Task: estimate the PET-OMAD-S+D3(BJ) (machine-learned potential) result for 4H-stannic sulfide.
Answer: average volume per atom 21.1 Å³/atom

Task: estimate the GGA-PBEsol result for orthorhombic Ni<sub>6</sub>CuIn<sub>2</sub>Au<sub>3</sub> [Pmm2].
Answer: average volume per atom 15.4 Å³/atom

Task: estimate the PBE+D3(BJ) result for rhombohedral ScNbPTe<sub>2</sub> [R3m].
Answer: average volume per atom 22.3 Å³/atom

Q: What does PET-OMat-S (machine-learned potential) give for NiS [Fm-3m]?
A: The average volume per atom is 13.2 Å³/atom.
Experimentally, NiS (R3m) has a volume of 14.02 Å³/atom (diffraction).

Q: What does GGA-PBEsol give for M'-lutetium orthotantalate [P2/c]?
A: The average volume per atom is 11.8 Å³/atom.
Experiment gives it a volume of 11.92 Å³/atom (diffraction).

Q: What does MACE-MPA-0 (machine-learned potential) give for LuGaO3 [R32]?
A: The average volume per atom is 11.8 Å³/atom.

Q: What does GGA-PBE give for monoclinic InGa<sub>3</sub>Al<sub>2</sub>As<sub>4</sub>N<sub>2</sub> [Cm]?
A: The average volume per atom is 19.5 Å³/atom.

Task: estimate the r²SCAN result for K4BrCl3 [Pm-3m].
Answer: average volume per atom 32.5 Å³/atom

Q: What does GGA-PBE give for rhombohedral InAlSb<sub>2</sub> [R3m]?
A: The average volume per atom is 33.2 Å³/atom.

Task: estimate the LDA result for In4AsP3 [P-43m].
Answer: average volume per atom 25.6 Å³/atom

Q: What does GGA-PBEsol give for orthorhombic Ag<sub>6</sub>SiSb [Pmm2]?
A: The average volume per atom is 17.4 Å³/atom.

Task: estimate the rigid-ion Morse (force field) result for monoclinic Li<sub>4</sub>Zn<sub>2</sub>SiGeO<sub>8</sub> [Pm].
Answer: average volume per atom 10.6 Å³/atom

Task: estimate the GGA-PBEsol result for W2TaMoGe2Si6 [I4mm].
Answer: average volume per atom 14.0 Å³/atom

Task: estimate the PET-OMAD-S (machine-learned potential) result for hexagonal BaTl<sub>2</sub> [P6<sub>3</sub>/mmc].
Answer: average volume per atom 33.3 Å³/atom

Task: estimate the PET-OMat-S (machine-learned potential) result for NaLi2S3 [Amm2].
Answer: average volume per atom 19.4 Å³/atom

Task: estimate the PET-OMat-S (machine-learned potential) result for rhombohedral Zr<sub>3</sub>Si<sub>3</sub>N<sub>8</sub> [R-3m].
Answer: average volume per atom 11.1 Å³/atom

Q: What does GGA-PBEsol give for orthorhombic CuBiS<sub>2</sub> [Pnma]?
A: The average volume per atom is 21.3 Å³/atom.
Measurements on it find a volume of 21.85 Å³/atom (diffraction).

Q: What does GGA-PBE give for orthorhombic In<sub>3</sub>AsSb<sub>2</sub> [Imm2]?
A: The average volume per atom is 34.1 Å³/atom.

Task: estimate the PET-OMAD-S (machine-learned potential) result for tetragonal Li<sub>4</sub>Cu<sub>3</sub>AgS<sub>4</sub> [I-42m].
Answer: average volume per atom 14.7 Å³/atom

Task: estimate the MACE-MPA-0 (machine-learned potential) result for ZrTi3Pd4Sn4 [P-43m].
Answer: average volume per atom 20.4 Å³/atom

Q: What does MACE-MPA-0 (machine-learned potential) give for monoclinic dilithium carbonate [C2/m]?
A: The average volume per atom is 9.5 Å³/atom.
Measurements on Li2CO3 (C2/c) find a volume of 9.74 Å³/atom (diffraction).

Q: What does MACE-MPA-0 (machine-learned potential) give for monoclinic Na<sub>5</sub>InSe<sub>2</sub>S<sub>2</sub> [P2<sub>1</sub>]?
A: The average volume per atom is 25.8 Å³/atom.

Task: estimate the PBE+D3(BJ) result for monoclinic HfPtS<sub>2</sub>Se<sub>2</sub> [Pm].
Answer: average volume per atom 20.9 Å³/atom

Task: estimate the MACE-MPA-0 (machine-learned potential) result for tetragonal CeRuPO [P4/nmm].
Answer: average volume per atom 16.1 Å³/atom

Q: What does GGA-PBEsol give for Ca2AuN [Cmcm]?
A: The average volume per atom is 19.1 Å³/atom.
Experiment gives it a volume of 19.89 Å³/atom (diffraction).

Task: estimate the CHGNet 0.3.0 (machine-learned potential) result for ZnCdNi4O8 [I-4m2].
Answer: average volume per atom 11.0 Å³/atom

Q: What does GGA-PBEsol give for monoclinic AlNi [C2/m]?
A: The average volume per atom is 12.6 Å³/atom.
In the lab, AlNi (Pm-3m) shows a volume of 11.96 Å³/atom (diffraction).

Q: What does PET-OMat-S (machine-learned potential) give for orthorhombic TiSnSe<sub>4</sub> [Imma]?
A: The average volume per atom is 25.7 Å³/atom.

Task: estimate the GGA-PBEsol result for BaSrC4N4S4 [C2].
Answer: average volume per atom 19.8 Å³/atom

Task: estimate the GGA-PBEsol result for 2H-metallic silver.
Answer: average volume per atom 16.7 Å³/atom
Measurements on it find a volume of 17.81 Å³/atom (diffraction).

Q: What does GGA-PBEsol give for rhombohedral BaTiO3 [R3m]?
A: The average volume per atom is 12.7 Å³/atom.
Experiment gives it a volume of 12.84 Å³/atom (diffraction).

Task: estimate the SevenNet-l3i5 (machine-learned potential) result for monoclinic KAg<sub>3</sub>Se<sub>2</sub> [C2/m].
Answer: average volume per atom 25.0 Å³/atom
In experiments on KAg3Se2 (C2/m), the volume is 23.98 Å³/atom (diffraction).